First-principles data

When a bcc Fe(001) slab (14.2 Å film) is calculated with r2SCAN meta-GGA, the WF is 3.7 eV. Experiment gives the (001) surface of Fe (Im-3m) a work function of 4.67 eV ((001) face).

When a Cu₂ErY(110) slab in #225 (4.8 Å film) is calculated with PET-OMat-S (machine-learned potential), the surface energy is 0.9 J/m^2.

We ran r2SCAN+rVV10 on alpha-O₅V₂ and found that its volume is 12 Å^3/atom. As measured, O5V2 (Pmmn) has a volume of 12.91 Å³/atom (diffraction).

We ran DFT-LDA on ReWS3Se in P3m1 (remark: doubtful: it includes the strain energy of another functional's geometry) and found that its alloy formation enthalpy from the P3m1 parent compounds W₂S₃Se and Re₂S₃Se is 28.49 meV atom⁻¹.